First-principles data

crystal  space group  case  theory  remark  volume per atom [A^3/atom]  expt.
hexagonal magnesium zinc selenide (MgZnSe₂)  P6₃mc  ε_biax = +1.2% in the (0001) plane  PET-MAD-S 1.6 (machine-learned potential)  -  24.9  -
NiO  Fm-3m  -2% biaxial strain in the (001) plane  rigid-ion Morse (force field)  not the ground state  9.0  unstrained NiO (Fm-3m): volume = 9.11 Å³/atom (diffraction)